DFT results

Q: What does DFT-r2SCAN give for Ba5AuZn4 [P4/mmm] (-1.5% uniaxial strain along [100])?
A: The mean atomic volume is 33.2 Å³/atom.

Task: estimate the WC result for NiCuLuGe2 [I-4m2, No. 119].
Answer: mean atomic volume 15.7 Å³/atom

Q: What does DFT-r2SCAN give for Ga5NiCoLa [C2/c, No. 15]?
A: The mean atomic volume is 16.8 Å³/atom.

Task: estimate the AM05 result for CoGaAl [P42/mmc].
Answer: mean atomic volume 14.4 Å³/atom

Q: What does r²SCAN+rVV10 give for SnZnSSe [P63mc, No. 186] (-0.5% (0001) biaxial strain)?
A: The mean atomic volume is 26.0 Å³/atom.

Q: What does GAM give for Al2TiBa3O9 [P-3m1, No. 164]?
A: The mean atomic volume is 12.8 Å³/atom.

Q: What does PET-OMat-S (machine-learned potential) give for Au2Pb [Fm-3m]?
A: The mean atomic volume is 26.3 Å³/atom.
Experiment gives Au2Pb (Fd-3m) a volume of 20.75 Å³/atom (diffraction).

Task: estimate the MACE-MPA-0 (machine-learned potential) result for SnIn2Co2Sb [R3m, No. 160].
Answer: mean atomic volume 19.7 Å³/atom

Q: What does r²SCAN+SOC give for In2AuIrMg4 [P-6m2, No. 187]?
A: The mean atomic volume is 19.9 Å³/atom.

Q: What does DFT-r2SCAN give for KRbC2O2 [Cmcm, No. 63] ([010] axis strained uniaxially by -1.5%)?
A: The mean atomic volume is 17.3 Å³/atom.

Q: What does DFT-r2SCAN give for In4SbSe3 [I4/mmm]?
A: The mean atomic volume is 25.8 Å³/atom.

Q: What does DFT-PBEsol give for WYP3 [Cmcm, No. 63]?
A: The mean atomic volume is 27.3 Å³/atom.

Task: estimate the DFT-HSE06 result for Nb2CoCu [I4/mmm].
Answer: mean atomic volume 14.4 Å³/atom

Q: What does DFT-r2SCAN give for Mn4N (tetramanganese nitride) [Pm-3m, No. 221] ([111] axis strained uniaxially by -0.8%) (remark: doubtful)?
A: The mean atomic volume is 12.6 Å³/atom.
Experimentally, unstrained Mn4N (Pm-3m) has a volume of 11.57 Å³/atom (diffraction).

Q: What does DFT-PBEsol give for Al3Y9SO2 [P-3m1, No. 164] ([0001] axis strained uniaxially by -0.75%)?
A: The mean atomic volume is 22.1 Å³/atom.

Q: What does DFT-HSE06 give for Pb2Cd2SnSe5 [C2/m]?
A: The mean atomic volume is 26.4 Å³/atom.

Task: estimate the WC result for Sn2SiC [R3m, No. 160].
Answer: mean atomic volume 19.7 Å³/atom

Q: What does DFT-PBEsol give for B19 AuTi [Pmma, No. 51] (at 2.5 GPa)?
A: The mean atomic volume is 16.0 Å³/atom.
In the lab, AuTi (Pm-3m) at ambient pressure shows a volume of 17.23 Å³/atom (diffraction).

Task: estimate the DFT-r2SCAN result for Al4CuCo3 [P2/m, No. 10].
Answer: mean atomic volume 11.8 Å³/atom

Task: estimate the PET-OMat-S (machine-learned potential) result for CuAgCr2 [P4/mmm, No. 123].
Answer: mean atomic volume 13.1 Å³/atom

Q: What does optB88-vdW give for PtPdNi2SiGe3 [Pm] (-0.8% uniaxial strain along [001])?
A: The mean atomic volume is 15.2 Å³/atom.

Task: estimate the DFT-PBEsol result for PtBaAs2 [Cmcm, No. 63].
Answer: mean atomic volume 22.8 Å³/atom

Task: estimate the PET-OMAD-S (machine-learned potential) result for TaZr5Si4 [P4/m, No. 83] (-1.2% (001) biaxial strain).
Answer: mean atomic volume 17.5 Å³/atom

Q: What does DFT-PBEsol give for Ag4SiCS6 [Pm, No. 6]?
A: The mean atomic volume is 19.6 Å³/atom.